(11-20)-oriented Zr₂CSe surface (space group R-3m, No. 166), 5.2 Å thick | DFT-PBEsol | density of electronic states g(E) within roughly 0.2 eV on either side of the Fermi level 0.448 states/eV per atom
(110)-oriented zinc-blende Si₀.₅Ge₀.₅ surface, H-terminated 13.7 Å slab | HSE06@PBE | theoretical minimum direct energy gap 1.496 eV
titanite (calcium titanium silicate) (space group C2/c, No. 15), neutral missing Ca atom, simulation box of 32 atoms | DFT-PBEsol | mean outward displacement of first-shell atoms from the defect site 0.065 Å | maximum host-atom displacement 0.290 Å
(100)-oriented Al₃PSb₂ surface (space group Imm2, No. 44), 10.5 Å thick | DFT-PBEsol | ionization potential 5.1 eV
ordered InAl₀.₅Ga₀.₅O₃ (space group R3, No. 146) | DFT-r2SCAN (remark: doubtful: it includes the strain energy of another functional's geometry) | E_form -2.2 eV atom⁻¹
(010)-oriented orthorhombic cesium lead bromide surface, 4.5 Å thick | PBE+D3 | electron affinity 2.4 eV
2H-SiC (space group P63mc), (10-10) surface, 5.4 Å film, hydrogen-capped | rSCAN | electron affinity 1.4 eV
monoclinic CoGe (space group C2/m), (100) surface, 5.7 Å film | DFT (LDA) (remark: doubtful: it includes the strain energy of another functional's geometry) | surface energy 2.2 J/m^2
cubic diamond (carbon) | PBE0@PBE | theoretical largest eigenvalue gap in the neighborhood of the Fermi level 5.990 eV | theoretical energy separation between the highest filled and lowest empty states 5.990 eV [lab value: band gap 5.47 eV (diamond II)]
WSSe (space group Cm, No. 8), ultrathin sheet, 1 monolayer | PBE+D3(BJ) | energy of cleavage 0.6 J/m^2
AlH3 (space group R-3c), (11-20) surface, 4.4 Å film | DFT-HSE06 | theoretical band gap E_g 4.2 eV [lab value: bulk AlH3 (R-3c): optical gap 3.72 eV (powder, UV-vis diffuse reflectance absorption edge)]
(010)-oriented orthorhombic iron diselenide surface, 11.6 Å thick | DFT-PBEsol (remark: doubtful) | electron work function 5.0 eV
MgCuAl2 (space group Cmcm), Li substituting for Mg, 1 in 12 | DFT-r2SCAN | density of electronic states g(E) within roughly 0.4 eV on either side of the Fermi level 0.251 states/eV per atom
In₃Al₆CN₈ (space group P1, No. 1), mid pair | DFT-PBEsol | theoretical largest eigenvalue gap in the neighborhood of the Fermi level 1.349 eV | theoretical energy separation between the highest filled and lowest empty states 0.000 eV
(0001)-oriented α-titanium surface (space group P6₃/mmc, No. 194), 11.3 Å thick | optB88-vdW | density of electronic states g(E) within roughly 0.2 eV on either side of the Fermi level 1.312 states/eV per atom
Li₂ZrTeO₆ (space group R3, No. 146), Hg incorporated on the Li sublattice (site 2 of 2), substituted fraction x = 1/8 | DFT-r2SCAN (remark: doubtful) | substitution energy E_sub 5.9 eV
(001)-oriented FeB-type hafnium monosilicide surface, 7.8 Å thick | DFT-PBEsol | surface energy 2.6 J/m^2
ordered Bi₂S₁.₅Te₁.₅ (space group C2/m, No. 12) | PET-OMAD-S+D3(BJ) (machine-learned potential) | volume per atom 29 A^3/atom
calcium orthostannate (space group Pbam, No. 55) | DFT-PBEsol | volume per atom 13 A^3/atom [lab value: volume 13.02 Å³/atom (diffraction)]
Ag₃Cd (space group P6₃/mmc, No. 194), neutral Ag on the Cd site, supercell of 24 atoms, under silver-rich conditions | DFT-r2SCAN | formation energy E_f 0.0 eV
Hf₂ZrS₄Se₂ (space group C2/m, No. 12), ultrathin sheet, 1 monolayer | HSE06@PBE | ionization potential 6.5 eV
MnVO₄ (space group Cmmm, No. 65) | DFT-PBEsol | magnetization M 0.5 μB per atom
Cd₅HgSe₂Te₄ (space group P3m1, No. 156) | DFT-PBE | a 4.585 Å | unit-cell parameter c 22.55 Å
cubic perovskite calcium zirconate, Nb incorporated on the Zr sublattice, 12.5% Nb doping | AM05 | theoretical largest eigenvalue gap in the neighborhood of the Fermi level 2.915 eV | theoretical energy separation between the highest filled and lowest empty states 0.000 eV
ordered Hg₀.₂Zn₀.₈Te (space group I-4, No. 82), Cd incorporated on the Hg sublattice, substituted fraction x = 1/4 | DFT-PBEsol | a 9.720 Å | unit-cell parameter c 6.161 Å | ⟨d⟩ from the doped site to its 4 NNs 2.797 Å | volumetric strain based on volume per atom -0.031 %
ordered Sn₀.₅Ge₀.₅SSe (space group Pm, No. 6), ultrathin sheet, number of layers: 2 | HSE06@PBE | theoretical band gap E_g 0.8 eV
famatinite-type Cu₃SbSe₄, W incorporated on the Sb sublattice, substituted fraction x = 1/4 | DFT-r2SCAN | substitution energy E_sub 0.3 eV
α-gallium oxide (space group R-3c, No. 167) | DFT (LDA) | a 4.961 Å | unit-cell parameter c 13.33 Å [lab value: a = 4.979, c = 13.429 Å (α (corundum type), 297 K, X-ray diffraction)]
(100)-oriented TiW surface (space group P2₁/m, No. 11), 5.5 Å thick | DFT-PBE | electron work function 3.5 eV
Cd2SeTe (space group P3m1), (11-20) surface, 9.1 Å film | DFT-HSE06 | theoretical band gap E_g 2.2 eV
spinel cadmium gallate, N incorporated on the O sublattice, 3.12% N doping | DFT-PBEsol | a 8.643 Å | ⟨d⟩ from the doped site to its 4 NNs 2.035 Å | volumetric strain based on volume per atom 0.203 %
(001)-oriented MnP-type platinum silicide surface, 11.9 Å thick | DFT-PBEsol | surface energy 1.7 J/m^2